According to r2SCAN, GdYO3 [#156] has a largest atomic moment of 6.83 μB, a magnetisation of 0.00 T and a lead of parallel spins over the best other order of -3 meV per magnetic atom.
According to PBEsol, LiScMgPt [#216] has a logarithmic mean energy of the phonons that couple of 15.4 meV, a London penetration depth without defects of 66 nm, a coherence length without defects of 463 nm and a product of λ and the phonons' mean square energy of 245 meV².
At the r2SCAN level, NiIr5Si4 [#156] shows a density of 12.96 g/cm³, an energy above competing phases of 298 meV/atom, a cohesive energy of 6.26 eV/atom and a states at Fermi level of 0.52 per eV per atom.
According to r2SCAN, InAl3As4 [I-42m] has a density of 4.27 g/cm³, an energy above competing phases of 5 meV/atom and a cohesive energy of 3.64 eV/atom.
At the r2SCAN level, MoB3P5 [P3m1] shows a shear modulus of 138.5 GPa and a Young's modulus of 324 GPa.
At the r2SCAN+rVV10 level, K2Mo5O15 [#12] shows a calculated band gap of 0.0 eV.
According to r2SCAN, Fe2Al2Mo2O13 [#149] (remark: the magnetic order is undecided) has a largest atomic moment of 1.61 μB and a magnetisation of 0.00 T.
As measured, AgP2 (P21/c) has a volume of 18.76 Å³/atom (diffraction). At the r2SCAN+rVV10 level, AgP2 [P21/c] shows a volume of 19 Å³/atom.